DFT results

At the r2SCAN+D3(BJ) level, a Ga(As)[0] center in GaTa₂Sc₂As in F222, No. 22 (simulation box of 36 atoms) shows a density of states within about 0.4 eV of the Fermi level of 0.481 states/eV per atom. According to r2SCAN meta-GGA, the CuZrSiP(100) surface in P4/nmm, No. 129 (5.3 Å thick film) has a density of states within about 0.2 eV of the Fermi level of 0.674 states/eV per atom. At the HSE03 level, a Zn(Sc) center in a sheet of ScBiSTe₂ (Zn doping level: 25%) shows a calculated widest gap near the Fermi level of 1.160 eV and a calculated gap between filled and empty levels of 0.000 eV. At the DFT (PBEsol) level, a Cdᵢ[0] center in wurtzite cadmium(II) oxide in P6₃mc, No. 186 (simulation box of 36 atoms) shows a largest shift of a host atom of 0.361 Å. According to r2SCAN meta-GGA, the GaIn₂AsSb₂(112̄0) surface in P3m1, No. 156 (8.8 Å thick film) has an electron affinity of 3.88 eV. At the DFT-LDA level, the (11-20) surface of PbSnSSe in R3m (6.4 Å film) shows a surface energy of 0.56 J/m². At the SevenNet-0 (machine-learned potential) level, AlMn₈Nb₂Zr in P3m1, No. 156 shows a formation energy of -0.19 eV per atom. According to DFT-LDA, a Mo(Hf) center in D023 hafnium trialuminide (1/10 substitution) has a density of states within about 0.4 eV of the Fermi level of 0.309 states/eV per atom. At the DFT (PBEsol) level, the Hf₂CN(110) surface in P4/mmm, No. 123 (9.1 Å thick film) shows a work function of 3.04 eV. According to r2SCAN meta-GGA, substitutional Rb on the K site in KCuH3 in I4/mcm (site fraction 1/8) has a lattice constant a of 5.851 Å, a lattice constant c of 6.936 Å, a mean distance from the doped site to its 12 nearest neighbours of 2.897 Å and a change in volume per atom of 1.723 %. At the DFT (PBEsol) level, a (001)-oriented surface of baddeleyite (zirconium dioxide) (5.2 Å thick film) shows an ionization potential of 7.13 eV. At the DFT (PBE) level, the (010) surface of SnSiO4 in Cmmm (9.8 Å film) shows an ionization potential of 6.98 eV. At the RPBE level, the (010) surface of Ti3SeS2 in Cm (8.2 Å film) shows a calculated band gap of 0.00 eV. According to DFT (PBE), Ta substituting for Hf (site 1 of 2) in Hf2Si3C5 in Cm (1 in 6) (remark: doubtful: it relaxed to a cell whose proportions differ from the given one's by over 8%) has a calculated widest gap near the Fermi level of 0.347 eV and a calculated gap between filled and empty levels of 0.000 eV. Experiment gives LaNbO4 (C2/c) an optical gap of 4.35 eV (from a fit that allows for excitons, at an unstated temperature, by diffuse reflectance, on a powder). At the DFT (PBEsol) level, the lanthanum niobate(001) surface in I4₁/a, No. 88 (5.7 Å thick film) shows a calculated band gap of 4.17 eV. At the PBE+D3(BJ) level, an isolated sheet of TiHfN₂Cl₂ in P2₁/m, No. 11 (1 monolayer) shows a cleavage energy of 0.25 J/m².